Simulation summary

LAK predicts that HfTiN2 in P-3m1, trigonal (remark: doubtful: it includes the strain energy of another functional's geometry) has an E_form of -1.71 eV per atom.
As measured, PtNi (P4/mmm) has a formation enthalpy of -19 kJ/mol (298 K, calorimetry). DFT (LDA) predicts that PtNi in R-3m, rhombohedral has an E_form of -0.03 eV per atom.
MACE-MPA-0 (machine-learned potential) gives AlCo3 in Pm-3m, cubic an E_form of -0.18 eV per atom.
DFT-PBE predicts that NaCuTe in P4/nmm, tetragonal has an E_form of -0.48 eV per atom.
DFT-PBE gives SnSiO4 in P63, hexagonal an E_form of -1.98 eV per atom.
WC gives Cd2SnGeAs4 in I-4, tetragonal an E_form of -0.06 eV per atom.
DFT-PBEsol predicts that TiNbCrN3 in P3m1, trigonal has an E_form of -1.24 eV per atom.
DFT-PBE gives Al2InGaO6 in P-6m2, hexagonal an E_form of -2.00 eV per atom.
DFT-r2SCAN predicts that YAl5N6 in P3m1 (remark: doubtful: it includes the strain energy of another functional's geometry) has an E_form of -1.49 eV per atom.
MACE-MPA-0 (machine-learned potential) predicts that Ti3Ir3GeSi2 in P-6 has an E_form of -0.88 eV per atom.
LAK gives Ni3Pd3InSn in Pmm2 (remark: doubtful: it includes the strain energy of another functional's geometry) an E_form of 0.17 eV per atom.
DFT (LDA) predicts that Sc4C2Ge in R3m, rhombohedral has an E_form of -0.28 eV per atom.
DFT-PBE gives CsPbBrCl2 perovskite in P4/mmm, tetragonal an E_form of -1.51 eV per atom.
DFT-PBE gives RuVNi2Si8 in P4/mmm an E_form of -0.24 eV per atom.
MACE-MPA-0+D3(BJ) (machine-learned potential) predicts that AlGa3O6 in R3, rhombohedral has an E_form of -2.37 eV per atom.
DFT-PBE predicts that Cs2AuInI6 in Pmn21, orthorhombic has an E_form of -0.92 eV per atom.
DFT-PBEsol predicts that InGaSbAs in P3m1, trigonal has an E_form of -0.08 eV per atom.
DFT-r2SCAN predicts that Ga6PAs3Sb2 in P3m1, trigonal has an E_form of -0.02 eV per atom.
DFT-PBEsol gives 2H-WSSe in P63mc, hexagonal (remark: doubtful: it includes the strain energy of another functional's geometry) an E_form of -0.75 eV per atom.
Measurements on TaC (Fm-3m) find a formation enthalpy of -34.1 kcal/mol, or -0.739 eV/atom (298.15 K). PET-OMat-S (machine-learned potential) gives tantalum carbide (TaC) in P63/mmc, hexagonal (input structure: wurtzite (B4)) an E_form of -0.46 eV per atom.
MACE-MPA-0 (machine-learned potential) gives WHf5Cr2N8 in Cm, monoclinic (remark: not the ground state; doubtful) an E_form of -1.03 eV per atom.
rSCAN predicts that PtReS2Se2 in P3m1 (remark: doubtful: it includes the strain energy of another functional's geometry) has an E_form of -0.03 eV per atom.
rev-vdW-DF2 gives Nb2SSeTe2 in P3m1 an E_form of -0.71 eV per atom.
Experiment gives PtSi (Pnma) a formation enthalpy of -120 kJ/mol, or -0.62 eV/atom (298.15 K). DFT (LDA) gives platinum silicide (PtSi) in F-43m, cubic (remark: doubtful: it includes the strain energy of another functional's geometry) an E_form of -0.34 eV per atom.